Calculated properties

DFT (LDA) run on rhombohedral Li2OsFeN6 (space group R-3), pressurized to 8 GPa finished: net magnetic moment μ = 0.00 μ_B/atom
WC run on trigonal InGa2As2Sb (space group P3m1) (remark: doubtful: it includes the strain energy of another functional's geometry) finished: formation energy from the elements = -0.14 eV per atom
PW91 run on TaInS2 (space group P-6m2) finished: formation energy from the elements = -0.90 eV per atom
DFT (PBEsol) run on wurtzite CdTe (space group P63mc) finished: theoretical electronic band gap = 0.59 eV [measured: CdTe (P63mc): band gap = 1.47 eV (film, UV-Vis absorption)]